DFT results

formula, symmetry, case, theory, ionization potential (IP) [eV], lab value
rubidium fluoride(001) surface, "Fm3̄m, cubic", 13.7 Å film, DFT-LDA, 6.08, -
InGaS₃(112̄0) surface, "R3c, rhombohedral", 6.4 Å film, PBEsol+D3, 6.07, -
cesium lead bromide(100) surface, "I4/mcm, tetragonal", 8.1 Å film, PBE+D3, 5.93, "CsPbBr3 (orthorhombic perovskite, Pnma): ionisation energy = 6.53 eV (film, UPS with fitted band onset)"
MgTiN2, Pnma, "(001) surface, 7.1 Å film", PBE+rVV10L, 4.42, -